- Mg2Cd2O3(OH)2 (P-3m1): r2SCAN+rVV10 V/N 9.9 Å³/atom
- PaPtSi (I4_1md): r²SCAN rigidity modulus 52.3 GPa, E 142 GPa
- NaF2 (Immm): r2SCAN+rVV10 total magnetic moment per atom 0.00 μ_B/atom
- NaTl2LaF6 (C2/c): r2SCAN+rVV10 total magnetic moment per atom 0.00 μ_B/atom
- Sr(NH3)2Cl2 (C2/m): HSE computed band gap 6.39 eV
- K2HfS3 (C2/m): G0W0@r2SCAN computed difference between the direct and fundamental G0W0 band gaps without excitonic effects 0.09 eV
- Na2AlCrO4 (Pmc2_1): GGA-PBE maximum local magnetic moment 2.36 μB, magnetisation μ0M 0.00 T, min(E_non-FM) − EFM -52 meV per magnetic atom
- CPNCl2 (P2_1/m): r2SCAN+D4 computed band gap 3.69 eV
- SnSiO3(SeO4) (P1): r2SCANh computed band gap 4.01 eV
- TlC8F (P3), no spin: r2SCAN+rVV10 rigidity modulus 71.6 GPa, E 174 GPa
- Ba(OH)2 (Cc): r2SCAN+rVV10 ΔEf -1.96 eV/atom [expt.: Ba(OH)2 (phase not stated): formation enthalpy = -944.7 kJ/mol (298 K)]
- K3MoCl5 (Cmcm): r2SCAN+U+rVV10 total magnetic moment per atom 0.00 μ_B/atom
- LiNiPd2 (I4/mmm): r²SCAN density 8.89 g/cm3, ΔE vs. competing phases 83 meV/atom, energy of cohesion 3.78 eV/atom, N(EF) 0.49 per eV per atom
- K2NaSbS3 (Cc): GGA-PBE V/N 29.0 Å³/atom
- LiMnO2 (P2_1): r2SCAN+U+rVV10 V/N 9.3 Å³/atom [expt.: LiMnO2 (Pmmn): volume = 9.17 Å³/atom (diffraction)]
- ScHfNi2 (Fm-3m): r²SCAN rigidity modulus 51 GPa, E 135 GPa